DFT results

r2SCAN run on Zn3Pd5 (Cmmm, No. 65), -1.5% biaxial strain in the (010) plane finished: lattice parameter along the a axis = 6.746 angstrom, unit-cell parameter b = 8.366 angstrom, lattice constant c = 4.012 angstrom, theoretical density = 10.68 g/cm3, mean NN distance = 2.589 angstrom, minimum distance from Pd to its nearest neighbors = 2.505 angstrom
r2SCAN run on NiAs-type IrSn (P63/mmc) finished: lattice parameter along the a axis = 3.997 angstrom, lattice constant c = 5.636 angstrom, theoretical density = 13.24 g/cm3, mean NN distance = 2.704 angstrom, shortest Ir nearest-neighbor distance = 2.704 angstrom [measured: a = 3.988, c = 5.567 Å (NiAs type, 298 K)]
r²SCAN+D3(BJ) run on C3Te2 (Cmce, No. 64), at 2 GPa (remark: doubtful) finished: lattice parameter along the a axis = 6.031 angstrom, unit-cell parameter b = 5.754 angstrom, lattice constant c = 12.39 angstrom
r²SCAN+D3(BJ) run on Sc2Si4O11 (P-1, No. 2), -1.6% uniaxial strain along [100] finished: lattice parameter along the a axis = 5.204 angstrom, unit-cell parameter b = 5.301 angstrom, lattice constant c = 9.851 angstrom, theoretical density = 2.606 g/cm3, mean NN distance = 1.662 angstrom, minimum distance from Sc to its nearest neighbors = 1.815 angstrom
r²SCAN+D3(BJ) run on AsGaSe2Te (R3m, No. 160), at 8 GPa finished: lattice parameter along the a axis = 3.704 angstrom, lattice constant c = 52.83 angstrom, theoretical density = 6.829 g/cm3, mean NN distance = 2.616 angstrom, average distance from the As site to its 6 nearest neighbors = 2.682 angstrom
r2SCAN run on hexagonal vanadium diboride, -2.4% biaxial strain in the (0001) plane finished: lattice parameter along the a axis = 2.915 angstrom, lattice constant c = 3.054 angstrom, theoretical density = 5.360 g/cm3, mean NN distance = 1.880 angstrom, minimum distance from B to its nearest neighbors = 1.683 angstrom, longest B–X distance (X = first-shell neighbor) = 1.683 angstrom [measured: unstrained VB2 (C32 (AlB2 type), P6/mmm): a = 2.998, c = 3.055 Å; unstrained VB2 (hexagonal, P6/mmm): density 5.1 g/cm³ (X-ray)]
r2SCAN run on Zn2CuAu (Pmmn, No. 59) finished: lattice parameter along the a axis = 4.408 angstrom, unit-cell parameter b = 5.582 angstrom, lattice constant c = 4.582 angstrom, theoretical density = 11.53 g/cm3, mean NN distance = 2.665 angstrom, minimum distance from Zn to its nearest neighbors = 2.664 angstrom
r2SCAN run on Al3Ga2N3P2 (R3m, No. 160) finished: lattice parameter along the a axis = 3.399 angstrom, lattice constant c = 42.57 angstrom, theoretical density = 3.794 g/cm3, mean NN distance = 2.002 angstrom
PBEsol run on keatite (SiO2) (P43212), +0.75% uniaxial strain along [001] finished: lattice parameter along the a axis = 7.523 angstrom, lattice constant c = 9.162 angstrom, theoretical density = 2.309 g/cm3, mean NN distance = 1.616 angstrom, minimum distance from O to its nearest neighbors = 1.612 angstrom, longest O–X distance (X = first-shell neighbor) = 1.624 angstrom [measured: unstrained SiO2 (hexagonal): density 2650 kg/m³ (298 K); unstrained SiO2 (keatite, tetragonal, P41212): a = 7.456, c = 8.604 Å]
PBEsol run on VInBaF6 (P3m1, No. 156), spins parallel finished: lattice parameter along the a axis = 5.750 angstrom, lattice constant c = 4.608 angstrom, theoretical density = 5.249 g/cm3, mean NN distance = 2.119 angstrom
r2SCAN run on IrMn2O4 (Cmmm, No. 65) finished: lattice parameter along the a axis = 6.099 angstrom, unit-cell parameter b = 8.275 angstrom, lattice constant c = 3.130 angstrom, theoretical density = 7.698 g/cm3, mean NN distance = 2.064 angstrom
r2SCAN run on Sn2AuNi3Sb (Cm, No. 8), +3% biaxial strain in the (001) plane finished: lattice parameter along the a axis = 12.37 angstrom, unit-cell parameter b = 4.164 angstrom, lattice constant c = 5.159 angstrom, theoretical density = 9.693 g/cm3, mean NN distance = 2.576 angstrom, minimum distance from Au to its nearest neighbors = 2.581 angstrom
r2SCAN run on zinc metasilicate (ZnSiO3) (Ibam, No. 72), +2% uniaxial strain along [001] finished: lattice parameter along the a axis = 9.336 angstrom, unit-cell parameter b = 10.68 angstrom, lattice constant c = 5.585 angstrom, theoretical density = 3.376 g/cm3, mean NN distance = 1.686 angstrom, minimum distance from Si to its nearest neighbors = 1.618 angstrom [measured: unstrained ZnSiO3 (ilmenite, R-3): density 5.253 g/cm³ (X-ray density, powder X-ray diffraction)]
r²SCAN+D3(BJ) run on MoSnS3Se (C2/m, No. 12) finished: lattice parameter along the a axis = 24.76 angstrom, unit-cell parameter b = 3.405 angstrom, lattice constant c = 6.242 angstrom, theoretical density = 5.071 g/cm3, mean NN distance = 2.462 angstrom, β angle of the conventional unit cell = 104.0 °
r²SCAN+D3(BJ) run on Re2Mo2SSe7 (Cm, No. 8), +1.6% uniaxial strain along [001] finished: lattice parameter along the a axis = 26.46 angstrom, unit-cell parameter b = 3.205 angstrom, lattice constant c = 5.870 angstrom, theoretical density = 7.863 g/cm3, mean NN distance = 2.479 angstrom, minimum distance from S to its nearest neighbors = 2.350 angstrom
r2SCAN run on AlCuPt2 (P2/m, No. 10) finished: lattice parameter along the a axis = 4.401 angstrom, unit-cell parameter b = 2.863 angstrom, lattice constant c = 4.827 angstrom, theoretical density = 14.07 g/cm3, mean NN distance = 2.613 angstrom, β angle of the conventional unit cell = 111.2 °
r2SCAN run on Al5AgTi4 (P4/mmm, No. 123), +1.6% uniaxial strain along [001] finished: lattice parameter along the a axis = 2.823 angstrom, lattice constant c = 20.30 angstrom, theoretical density = 4.459 g/cm3, mean NN distance = 2.816 angstrom, minimum distance from Ag to its nearest neighbors = 2.823 angstrom, longest Ag–X distance (X = first-shell neighbor) = 2.858 angstrom
PBE+U run on Ga2InV3O9 (P2_1, No. 4) finished: lattice parameter along the a axis = 5.576 angstrom, unit-cell parameter b = 12.26 angstrom, lattice constant c = 5.659 angstrom, β angle of the conventional unit cell = 115.0 °
r2SCAN run on Ga2PdCo2IrMn2 (P-4m2, No. 115), -1.2% biaxial strain in the (001) plane finished: lattice parameter along the a axis = 4.160 angstrom, lattice constant c = 6.006 angstrom, theoretical density = 10.64 g/cm3, mean NN distance = 2.559 angstrom, minimum distance from Pd to its nearest neighbors = 2.569 angstrom, longest Pd–X distance (X = first-shell neighbor) = 2.578 angstrom
r2SCAN run on SnGa2ZnN4 (Pm, No. 6) finished: lattice parameter along the a axis = 5.356 angstrom, unit-cell parameter b = 3.287 angstrom, lattice constant c = 5.668 angstrom, theoretical density = 6.316 g/cm3, mean NN distance = 1.964 angstrom, β angle of the conventional unit cell = 90.02 °
r2SCAN run on Co3MoTi4 (P4/mmm, No. 123) finished: lattice parameter along the a axis = 3.037 angstrom, lattice constant c = 11.82 angstrom, theoretical density = 7.073 g/cm3, mean NN distance = 2.587 angstrom
rev-vdW-DF2 run on manganese disulfide (MnS2) (P-3m1, No. 164) finished: lattice parameter along the a axis = 3.318 angstrom, lattice constant c = 5.334 angstrom, theoretical density = 3.887 g/cm3, mean NN distance = 2.323 angstrom, minimum distance from S to its nearest neighbors = 2.323 angstrom, longest S–X distance (X = first-shell neighbor) = 2.323 angstrom [measured: MnS2 (Pa-3): density 3.46 g/cm³]
r2SCAN run on CuAsSe (Pbcn, No. 60) finished: lattice parameter along the a axis = 11.79 angstrom, unit-cell parameter b = 6.783 angstrom, lattice constant c = 19.27 angstrom, theoretical density = 5.626 g/cm3, mean NN distance = 2.365 angstrom [measured: a = 11.75, b = 6.79, c = 19.21 Å (diffraction, on the paper's own axes), density 5.5 g/cm³ (single crystal, measured density)]
PBEsol run on Zn2CdMgO4 (Pm, No. 6), -1% biaxial strain in the (010) plane finished: lattice parameter along the a axis = 5.278 angstrom, unit-cell parameter b = 3.355 angstrom, lattice constant c = 5.761 angstrom, theoretical density = 5.396 g/cm3, mean NN distance = 1.983 angstrom, minimum distance from Mg to its nearest neighbors = 1.921 angstrom
r2SCAN run on nine-layer rhombohedral barium ruthenate finished: lattice parameter along the a axis = 5.754 angstrom, lattice constant c = 21.58 angstrom, theoretical density = 6.919 g/cm3, mean NN distance = 2.169 angstrom, minimum distance from Ru to its nearest neighbors = 1.975 angstrom, longest Ru–X distance (X = first-shell neighbor) = 2.007 angstrom [measured: a = 5.75, c = 21.6 Å (9R, ceramic)]
r2SCAN run on Zr3W2C5 (R-3m, No. 166) finished: lattice parameter along the a axis = 3.241 angstrom, lattice constant c = 39.23 angstrom, theoretical density = 9.791 g/cm3, mean NN distance = 2.260 angstrom
PBEsol run on Mn2La2CGe2 (C2/m, No. 12) finished: lattice parameter along the a axis = 11.10 angstrom, unit-cell parameter b = 4.076 angstrom, lattice constant c = 7.233 angstrom, theoretical density = 7.177 g/cm3, mean NN distance = 2.220 angstrom, β angle of the conventional unit cell = 129.6 °
r2SCAN run on molybdenum iron boride (Mo2FeB2) (P4/mbm, No. 127) finished: lattice parameter along the a axis = 5.773 angstrom, lattice constant c = 3.143 angstrom, theoretical density = 8.539 g/cm3, mean NN distance = 2.127 angstrom, minimum distance from Mo to its nearest neighbors = 2.325 angstrom, longest Mo–X distance (X = first-shell neighbor) = 2.329 angstrom [measured: a = 5.782, c = 3.148 Å (powder), density 8.441 g/cm³]
r2SCAN run on Ni2In-type InCu2 finished: lattice parameter along the a axis = 4.416 angstrom, lattice constant c = 5.297 angstrom, theoretical density = 8.981 g/cm3, mean NN distance = 2.583 angstrom [measured: a = 4.29 Å (NiAs type, room-temperature phase)]
PBEsol run on MgSnSSe, two-dimensional crystal finished: lattice parameter along the a axis = 4.029 angstrom, mean NN distance = 2.538 angstrom, thickness excluding van der Waals radii = 4.741 angstrom, minimum distance from Se to its nearest neighbors = 2.746 angstrom, longest Se–X distance (X = first-shell neighbor) = 2.746 angstrom
HSE06+D3 run on Ga7AlTeSe7 (P3m1), +1% uniaxial strain along [1-100] finished: lattice parameter along the a axis = 3.825 angstrom, lattice constant c = 33.07 angstrom, theoretical density = 4.767 g/cm3, mean NN distance = 2.469 angstrom, minimum distance from Te to its nearest neighbors = 2.594 angstrom, longest Te–X distance (X = first-shell neighbor) = 2.598 angstrom
PBEsol run on dicobalt germanide (Co2Ge) (Pnma, No. 62), spins ferromagnetic finished: lattice parameter along the a axis = 4.950 angstrom, unit-cell parameter b = 3.767 angstrom, lattice constant c = 7.131 angstrom, theoretical density = 9.515 g/cm3, mean NN distance = 2.342 angstrom [measured: Co2Ge (hexagonal, P63/mmc): density 8.91 g/cm³ (theoretical); Co2Ge (orthorhombic Co2Si-type, Pnma): a = 5.02, b = 3.82, c = 7.26 Å (XRD, on the paper's own axes)]